{"compound": "tetragonal AuRuTa (110) surface", "space_group": "#107", "system": "7.0 Å thick film", "method": "hybrid DFT (HSE06)", "remark": "doubtful", "work function [eV]": 4.86}
{"compound": "Li4TeO5", "space_group": "P-1", "method": "hybrid DFT (HSE06)", "calculated widest gap near the Fermi level [eV]": 5.059, "calculated gap between filled and empty levels [eV]": 5.059}
{"compound": "AgHf₆Sb₂", "system": "film with its surfaces parallel to the (101̄0) planes, ~13 Å thick, indexed on the ordered crystal's axes, outermost Hf replaced by Sc", "method": "hybrid DFT (HSE06)", "density of states within about 0.2 eV of the Fermi level [states/eV per atom]": 0.550}
{"compound": "trigonal Mo₃NbZr₂N₆", "space_group": "#149", "system": "Zr-site Sn (site 1 of 2), site fraction 1/6", "method": "TPSS", "density of states within about 0.4 eV of the Fermi level [states/eV per atom]": 0.384}
{"compound": "WCoPt2", "space_group": "Cmcm", "method": "MACE-MPA-0 (machine-learned potential)", "volume [Å³/atom]": 14.3}
{"compound": "tetragonal CdMgCs₂P₂", "space_group": "#115", "system": "neutral F interstitial, 24-atom supercell", "method": "DFT (r2SCAN)", "calculated widest gap near the Fermi level [eV]": 1.455, "calculated gap between filled and empty levels [eV]": 0.000}
{"compound": "rhombohedral AgPt₄ (101̄1) surface", "space_group": "#166", "system": "4.8 Å thick film", "method": "PET-MAD-S 1.6 (machine-learned potential)", "surface energy [J/m2]": 1.75}
{"compound": "tetragonal HgP₂ (001) surface", "space_group": "#96", "system": "9.8 Å thick film", "method": "HSE06+BSE", "binding energy of the lowest direct exciton [eV]": 0.428, "energy of the lowest bright exciton [eV]": 1.609}
{"compound": "monoclinic VHf₃Se₆Te₂", "space_group": "#6", "system": "two-dimensional crystal, 2-layer", "method": "DFT (r2SCAN)", "magnetic moment [μB/atom]": 0.11}
{"compound": "Gd3YCu2O8", "space_group": "Amm2", "method": "DFT (r2SCAN)", "remark": "doubtful: the cell and its end members may not have kept one structure", "energy of mixing from Gd2CuO4 and Y2CuO4 in the I4/mmm structure [meV/atom]": -5.246}
{"compound": "monoclinic Sn₂HfS₄Se₂", "space_group": "#12", "method": "optB86b-vdW", "remark": "doubtful", "hole mass (harmonic mean over directions) [m_e]": 0.348}
{"compound": "monoclinic Ru₆Ta₅Zr (001) surface", "space_group": "#10", "system": "13.6 Å thick film", "method": "rMS-RPBEl", "density of states within about 0.2 eV of the Fermi level [states/eV per atom]": 0.663}
{"compound": "CoTi2Si2", "space_group": "P4/mbm", "system": "(100) surface, 11.8 Å film", "method": "DFT (r2SCAN)", "surface energy [J/m2]": 2.41}
{"compound": "CaSc2Zn9", "space_group": "C2/m", "system": "(100) surface, 4.3 Å film", "method": "DFT (r2SCAN)", "surface energy [J/m2]": 1.26}
{"compound": "Pt₃V", "system": "film with its surfaces parallel to the (001) planes, ~9 Å thick ({0001} of the parent hexagonal lattice), outermost Pt replaced by Pd", "method": "DFT (r2SCAN)", "remark": "doubtful", "magnetic moment [μB/atom]": 0.09}
{"compound": "monoclinic TlRbS₅", "space_group": "#8", "system": "neutral S-site vacancy (site 1 of 3), 28-atom supercell", "method": "mBEEF", "calculated widest gap near the Fermi level [eV]": 2.114, "calculated gap between filled and empty levels [eV]": 2.114}
{"compound": "trigonal CuI", "space_group": "#164", "system": "two-dimensional crystal, 3-layer", "method": "HSE06+D3", "electron affinity [eV]": 2.55, "lab value": "CuI (F-43m): electron affinity = 3 eV"}
{"compound": "Ti5B2Se", "space_group": "I4/mcm", "system": "neutral Se-on-Ti antisite (3-fold site), 32-atom cell", "method": "DFT (r2SCAN)", "mean outward shift of the defect site's first shell of neighbours [Å]": 0.197, "largest shift of a host atom [Å]": 0.273}
{"compound": "tetragonal LaMg₅Ba₄ (110) surface", "space_group": "#123", "system": "5.9 Å thick film", "method": "hybrid DFT (HSE06)", "remark": "doubtful", "density of states within about 0.2 eV of the Fermi level [states/eV per atom]": 1.003}
{"compound": "rhombohedral CrCl₃", "space_group": "#148", "method": "DFT (r2SCAN)", "magnetic moment [μB/atom]": 0.75, "lab value": "saturation moment per atom = 0.75 μB (rhombohedral low-temperature phase, in a saturating field, 2 K, magnetization)"}
{"compound": "Cu2Te", "space_group": "C2/m", "system": "neutral Cu vacancy (11-fold site), 24-atom cell", "method": "HSEsol", "density of states within about 0.4 eV of the Fermi level [states/eV per atom]": 0.178}
{"compound": "orthorhombic AuAgPdCr", "space_group": "#47", "method": "hybrid DFT (HSE06)", "bulk modulus [GPa]": 118}
{"compound": "PdBaTe", "system": "film with its surfaces parallel to the (110) planes, ~11 Å thick, indexed on the ordered crystal's axes, outermost Ba replaced by Ca", "method": "DFT (r2SCAN)", "electron affinity [eV]": 3.26}
{"compound": "cubic RhNb₁₅", "space_group": "#221", "system": "Nb-site Zr (site 4 of 4), site fraction 1/30", "method": "r²SCAN+SOC", "density of states within about 0.4 eV of the Fermi level [states/eV per atom]": 1.148}
{"compound": "rhombohedral AlPtSr₂ (112̄0) surface", "space_group": "#160", "system": "10.8 Å thick film", "method": "DFT (r2SCAN)", "work function [eV]": 2.86}
{"compound": "orthorhombic AuPdLa₂Mg₄", "space_group": "#38", "system": "Au-site Pt, site fraction 1/4", "method": "r²SCAN+rVV10", "density of states within about 0.4 eV of the Fermi level [states/eV per atom]": 0.554}
{"compound": "WFe4Al", "space_group": "F-43m", "system": "Ga substituting for Al, 1 in 4", "method": "DFT (r2SCAN)", "lattice constant a [Å]": 6.718, "mean distance from the doped site to its 16 nearest neighbours [Å]": 2.819, "change in volume per atom [%]": 0.134}
{"compound": "Ti2Ta", "space_group": "P21/m", "system": "Hf substituting for Ti (site 1 of 8), 1 in 32", "method": "r²SCAN+SOC", "density of states within about 0.4 eV of the Fermi level [states/eV per atom]": 1.309}
{"compound": "monoclinic NbTaLa₂O₈", "space_group": "#5", "method": "hybrid DFT (HSE06)", "lattice constant a [Å]": 7.260, "lattice constant b [Å]": 11.48, "lattice constant c [Å]": 5.160, "density [g/cm³]": 6.835, "mean distance to the nearest neighbour [Å]": 1.972, "β of the conventional cell [°]": 129.9}
{"compound": "tetragonal Au₈TaSc", "space_group": "#83", "method": "BLYP", "volume [Å³/atom]": 19.1}
{"compound": "L12 Sn₃La", "space_group": "#221", "system": "neutral Sn self-interstitial, 32-atom supercell, Sn-rich conditions", "method": "DFT (LDA)", "remark": "doubtful: it includes the strain energy of another functional's geometry", "formation energy [eV]": 1.40}
{"compound": "tetragonal Al₂Au₇Mg", "space_group": "#139", "method": "PET-MAD-S 1.6 (machine-learned potential)", "shear modulus (Hill average) [GPa]": 16.69, "Young's modulus (Hill average) [GPa]": 47.51, "Poisson's ratio (Hill average)": 0.423, "longitudinal speed of sound in a polycrystal [km/s]": 3.066, "transverse speed of sound in a polycrystal [km/s]": 1.120, "elastic Debye temperature [K]": 144.0}